formula	space group	case	theory	remark	result	experimental value
RuOsB2	Imm2	element: Ru	PBEsol, harmonic	-	lowest zone-centre optic phonon wavenumber calculated with PBEsol (negative when imaginary) 214 cm⁻¹; PBEsol maximum zone-center phonon frequency without the nonanalytic term 656 cm⁻¹; lowest cell-doubling zone-boundary phonon frequency from PBEsol (imaginary frequencies given as negative) 133 cm⁻¹; largest imaginary phonon frequency from PBEsol (shown as negative, 0 if none) 0 cm⁻¹; ω<sub>max</sub> (PBEsol phonons) 762 cm⁻¹; mean vibrational frequency calculated with the PBEsol functional 393 cm⁻¹	-
Li<sub>2</sub>TeO<sub>4</sub>	P4<sub>1</sub>22	-	r2SCAN	-	ρ<sub>calc</sub> 4.51 g/cc; ΔE vs. competing phases -51 meV per atom; E<sub>coh</sub> 4.08 eV atom⁻¹	density = 4.48 g/cm³ (tetragonal, distorted inverse spinel, measured density)
half-Heusler LiZnAs	F-43m	-	HSE06, on the structure from r2SCAN+rVV10, of the electrons alone, at long wavelengths	-	HSE06-calculated refractive-index anisotropy Δn 0.000; n<sub>HSE06</sub> 3.096	-
K<sub>2</sub>Na<sub>3</sub>Mg<sub>2</sub>P<sub>2</sub>	I4/mmm	-	r2SCAN+rVV10	-	total magnetic moment per atom 0.00 μB per atom	-
β-MgH<sub>2</sub>	Pa-3	-	r2SCAN	-	ρ<sub>calc</sub> 1.59 g/cc; ΔE vs. competing phases 37 meV per atom; E<sub>coh</sub> 2.36 eV atom⁻¹	MgH2 (P42/mnm): density = 1.45 g/cm³, cohesive energy = 658.3 kJ/mol (298 K)
PaOsSn	P-62m	element: Sn	PBEsol, harmonic	-	DFT-PBEsol per-axis ⟨u²⟩^(1/2) of Sn at T = 298 K 0.068 angstrom	-
CrTh<sub>2</sub>N<sub>3</sub>	Immm	-	r2SCAN	-	volume 14.6 Å3/atom	-
KAg<sub>3</sub>O<sub>2</sub>	Ibam	-	r2SCAN	-	total magnetic moment per atom 0.00 μB per atom	-
NaBaLuF<sub>6</sub>	P1	-	r2SCAN	-	volume 17.9 Å3/atom	-
O4-LiCoO2	P63mc	no spin	r2SCAN+U	-	calculated direct band gap 2.00 eV	-
Mg<sub>4</sub>Al<sub>3</sub>Ge<sub>4</sub>	C2/m	-	PBEsol	-	ρ<sub>calc</sub> 3.79 g/cc; DOS at the Fermi level 0.33 per eV per atom	-
KNa<sub>2</sub>Bi<sub>3</sub>F<sub>12</sub>	P3	-	r2SCAN	-	formation energy -2.77 eV atom⁻¹	-
ordered Hf<sub>0.5</sub>Zr<sub>0.5</sub>OSe	P4mm	-	r2SCAN	-	volume 17.6 Å3/atom	-
ScCl<sub>3</sub>	R-3	-	r2SCAN+rVV10	without LO-TO splitting	top zone-centre optical mode 358 cm⁻¹	-
Zr<sub>6</sub>OsBi<sub>2</sub>	P-62m	-	r2SCAN, harmonic	-	lowest Γ-point optical phonon frequency (r2SCAN, negative if imaginary) 69 cm⁻¹; highest zone-centre mode frequency from r²SCAN, neglecting LO–TO splitting 221 cm⁻¹; lowest r2SCAN phonon frequency at zone-boundary points q = G/2 (negative if imaginary) -30 cm⁻¹; most negative vibrational frequency with the r2SCAN meta-GGA (0 if all frequencies are real) -30 cm⁻¹; highest r2SCAN phonon frequency 221 cm⁻¹	-
Mg3Pd3InSb2	P3m1	-	r2SCAN	-	total magnetic moment per atom 0.00 μB per atom	-
Sb<sub>2</sub>BrClF<sub>4</sub>	Pm	-	r2SCAN	-	total magnetic moment per atom 0.00 μB per atom	-
KAg<sub>3</sub>Se<sub>2</sub>	C2/m	-	r2SCAN	-	calculated energy band gap 0.31 eV	band gap = 1.0 eV (powder, UV-vis spectroscopy)
BaHfAlP3	Cmcm	temperature: 300	Boltzmann equation in PET-MAD, on a structure that the potential relaxed and DFT didn't	-	average phonon thermal conductivity at 300 K from Boltzmann transport with an ML potential 2.73 W/(m·K); κ<sub>ph</sub> at 300 K along the most thermally conductive direction, from the BTE using a machine learning potential (MLP) 4.27 W/(m·K); Boltzmann-transport lattice thermal conductivity κ<sub>l</sub> along the poorest-conducting direction at 300 K from a machine-learned force field 1.41 W/(m·K); ratio of largest to smallest principal lattice thermal conductivity at 300 K from the phonon Boltzmann equation with a machine-learnt potential 3.02; MLIP-BTE average κ<sub>lat</sub> at 300 K with no isotope scattering 2.74 W/(m·K); MLIP-predicted mean relative line width of the phonon modes at 300 K from the Peierls-Boltzmann equation 2.2 %	-
NaH	P6<sub>3</sub>/mmc	carriers: holes	PBEsol, with the gap widened to HSE06's	-	electronic part of the relative permittivity after widening the bandgap to that of HSE06 2.6; static relative permittivity ε<sub>r</sub> with the bandgap opened to match HSE06 6.8	-
ScNiSn	F-43m	-	r2SCAN	-	volume 19.2 Å3/atom	ScNiSn (Pnma): volume = 18.03 Å³/atom (diffraction)
YPtAl	P-62m	-	r2SCAN, from the optical spectrum	-	intraband plasma frequency 3.69 eV	-
RbBiTi<sub>2</sub>O<sub>6</sub>	R3m	-	r2SCAN	-	optical permittivity ε<sub>opt</sub> 5.64; lowest Γ-point optical vibrational wavenumber 10 cm⁻¹; highest Γ-point phonon frequency including LO–TO splitting 836 cm⁻¹	-
Li<sub>2</sub>NiZnGa<sub>2</sub>	P-3m1	-	r2SCAN	-	K<sub>0</sub> 82 GPa	-